Computed values

Pu₂FrF₈ (space group C2/m, no. 12); r2SCAN+U; magnetisation: 0.57 T
Tl3Cr2Cl7 (space group I4/mmm); r2SCAN+U+rVV10; magnetisation: 0.30 T; spin polarisation at Fermi level: 100 %
PaCr₂Se₆ (space group C2/m, no. 12); r2SCAN+rVV10; magnetisation: 0.30 T; spin polarisation at Fermi level: 29 %
K₃EuSi₃O₁₀H₂ (space group Pnma, no. 62); r2SCAN meta-GGA; magnetisation: 0.26 T
UCdNa₂Se₄ (space group P2/m, no. 10); r2SCAN+rVV10; magnetisation: 0.12 T
CuBiCsCl₆ (space group C2, no. 5); r2SCAN+rVV10; magnetisation: 0.039 T
CrFe2Ir (space group I-4m2); r2SCAN meta-GGA; magnetisation: 0.72 T; spin polarisation at Fermi level: -41 %
RhNi₇Co₄ (space group P-1, no. 2); r2SCAN meta-GGA; magnetisation: 1.20 T; spin polarisation at Fermi level: -64 %
CaGdNi2P2 (space group P63/mmc); r2SCAN meta-GGA; magnetisation: 0.78 T; spin polarisation at Fermi level: 28 %
RuRa₂LiO₆ (space group Fm-3m, no. 225); r2SCAN meta-GGA; magnetisation: 0.084 T; spin polarisation at Fermi level: 95 %
Rh2MnGe (space group P4/mmm); r2SCAN meta-GGA; magnetisation: 1.02 T; spin polarisation at Fermi level: 32 % [observed: Rh2MnGe (Fm-3m): saturation moment per atom = 1.155 μB (saturation magnetisation)]
Mn₂TeSe₃ (space group P-3m1, no. 164); r2SCAN+rVV10; magnetisation: 0.54 T; spin polarisation at Fermi level: 75 %
PuK₂Br₅ (space group Pnma, no. 62); r2SCAN+U; magnetisation: 0.22 T
PaYNaS₄ (space group Imma, no. 74); r2SCAN+rVV10; magnetisation: 0.061 T
U2Np3NbN6 (space group C2/m); r2SCAN meta-GGA; magnetisation: 0.61 T; spin polarisation at Fermi level: 9 %
Ag2GaGeS4 (space group I-4); r2SCAN meta-GGA; magnetisation: 0.057 T; spin polarisation at Fermi level: 35 %
RhNi₄Co₄ (space group I4/mmm, no. 139); r2SCAN meta-GGA; magnetisation: 1.32 T; spin polarisation at Fermi level: -71 %
IrFeZrHf (space group F-43m, no. 216); r2SCAN meta-GGA; magnetisation: 0.18 T; spin polarisation at Fermi level: 75 %
Sc8AgTe3 (space group Pm); r2SCAN meta-GGA; magnetisation: 0.005 T; spin polarisation at Fermi level: -1 %
Rh₆Th₂B (space group Fm-3m, no. 225); r2SCAN meta-GGA; magnetisation: 0.079 T; spin polarisation at Fermi level: 0.0 %
FeMgLa₄ (space group Immm, no. 71); r2SCAN meta-GGA; magnetisation: 0.047 T; spin polarisation at Fermi level: -5 %
CeTlP₂S₇ (space group P2₁/c, no. 14); r2SCAN+rVV10; magnetisation: 0.043 T
MnRbBr₄ (space group C2/c, no. 15); r2SCAN+U+rVV10; magnetisation: 0.26 T
Ti₅Li₇O₁₂ (space group P1, no. 1); r2SCAN+U; magnetisation: 0.16 T
GdLiFr₂I₆ (space group Fm-3m, no. 225); r2SCAN+rVV10; magnetisation: 0.19 T
Rb2CoNp3O12 (space group R-3m); r2SCAN meta-GGA; magnetisation: 0.079 T
RbScPuCl6 (space group P-31c); r2SCAN+U; magnetisation: 0.23 T
ZnPdY₃ (space group Fmmm, no. 69); r2SCAN meta-GGA; magnetisation: 0.014 T; spin polarisation at Fermi level: -1 %
Mn₂AsTe₂ (space group R-3m, no. 166); r2SCAN+rVV10; magnetisation: 0.73 T; spin polarisation at Fermi level: 74 %
IrZnLa₂O₆ (space group R-3, no. 148); r2SCAN meta-GGA; magnetisation: 0.093 T
InCo₅Sc₁₂ (space group Immm, no. 71); r2SCAN meta-GGA; magnetisation: 0.001 T; spin polarisation at Fermi level: -28 %
NaCa₃C₄O₁₂ (space group R32, no. 155); r2SCAN meta-GGA; magnetisation: 0.045 T; spin polarisation at Fermi level: -100 %